Simulation summary

crystal & symmetry & case & experiment & method & remark & result \\
\hline
Nb$_2$SeC & Imm2, No. 44 & - & - & DFT (r2SCAN) & - & density of states at the Fermi energy 0.194 states/eV per atom; Fermi-surface average of v$_F$ 3.888 10⁵ m/s \\
SnSSe & P2/m, No. 10 & under uniaxial strain of +2% in the [001] direction & - & PBE+D3 & - & volume 25.2 A^3/atom \\
FeCoPtNi & Pmmm, No. 47 & - & Fe0.25Co0.25Ni0.25Pt0.25 (alloy, Fm-3m): saturation moment per atom 1.456 μB (50 K, isothermal magnetization curve) & rSCAN & - & net magnetic moment μ 1.49 μ_B/atom \\
NbMoS$_4$ & - & two-dimensional (2D) nanosheet & - & DFT-PBEsol & - & enthalpy of formation -1.03 eV atom⁻¹ \\
orthorhombic cesium tetrahydroaluminate & - & - & - & DFT-PBE & - & energy relative to the I$\bar{4}$m2 phase -38.98 meV/atom \\
Hf2SSe3 & P-3m1 & P-3m1 order with 25% unlike pairs & - & PBE+D3(BJ) & - & density ρ 7.366 g/cm^3; mean distance to the closest neighbouring atom 2.626 Å; lattice parameter a 3.688 Å; unit-cell parameter c 23.96 Å \\
PdNiSi$_2$ & P2$_1$, No. 4 & +1% isotropic strain within the (010) plane & - & DFT-PBE & - & volume 13.1 A^3/atom \\
Cu2WS2Se2 & - & sheet, -1.6% biaxial strain in its plane & - & DFT (LDA) & - & calculated band gap 1.38 eV \\
Eu$_4$OCl$_6$ & P6$_3$mc, No. 186 & - & - & PBE+U & - & net magnetic moment μ 2.54 μ_B/atom \\
lead zirconium oxide & Pnma, No. 62 & - & - & DFT-PBE & doubtful: it includes the strain energy of another functional's geometry & enthalpy of formation -2.47 eV atom⁻¹ \\
TaNb$_2$AsO$_{10}$ & Pm, No. 6 & under 12 GPa & - & DFT-PBEsol & - & effective mass of electrons 0.77 m_e \\
Mg$_3$ZnSSe$_3$ & R3m, No. 160 & - & - & DFT-PBE & - & G$_H$ 18.89 GPa; VRH Young's modulus 50.34 GPa; elastic stiffness c11 80.68 GPa; elastic stiffness c12 38.18 GPa; elastic stiffness c13 31.62 GPa \\